Simulation summary

epsilon-hafnium dihydride by DFT-r2SCAN → room-temperature resistivity 13.2 μΩ cm
NiCu2Hg (P4/mmm, tetragonal) by DFT (LDA) → single-crystal elastic constant C13 145.6 GPa, single-crystal elastic constant C33 227.3 GPa, single-crystal elastic constant C44 79.40 GPa, ν_VRH 0.344, aggregate compressional wave velocity VP 4.523 km/s, transverse sound velocity vt of the polycrystalline aggregate 2.208 km/s
AlWCN (P3m1, trigonal) by DFT-PBEsol → single-crystal elastic constant C13 130.1 GPa, single-crystal elastic constant C33 441.7 GPa, single-crystal elastic constant C44 31.99 GPa, polarization-averaged intraband plasma energy 3.055 eV, basal-plane Drude plasma energy ħω_p 3.054 eV, c-axis unscreened plasma energy 3.056 eV
CaCuN (P63/mmc, hexagonal) by PET-MAD-S 1.6 (machine-learned potential) (remark: without LO-TO splitting) → maximum zone-center phonon frequency (no LO-TO splitting) 288 1/cm
NbWSi4 (P4/mmm, tetragonal) by DFT-PBEsol (remark: without LO-TO splitting) → maximum zone-center phonon frequency (no LO-TO splitting) 407 1/cm
CaAlSiH (P3m1, trigonal) by GLLB-SC → mh* (harmonic average over directions) 0.385 mₑ
YScGaN3 (P3m1, trigonal) by DFT-PBEsol → calculated smallest valence-to-conduction band gap at the same k-point 1.722 eV
rock-salt calcium selenide, P = 4 GPa by DFT-PBEsol → lattice parameter a 5.738 angstrom, density 4.185 g/cm3, mean distance to the closest neighbouring atom 2.869 angstrom, shortest Se nearest-neighbour distance 2.869 angstrom, longest Se–neighbour distance in the first coordination sphere 2.869 angstrom, dilatation ΔV/V -6.455 % [measured: CaSe (Fm-3m) at ambient pressure: a = 5.924 Å, density = 3.8 g/cm³]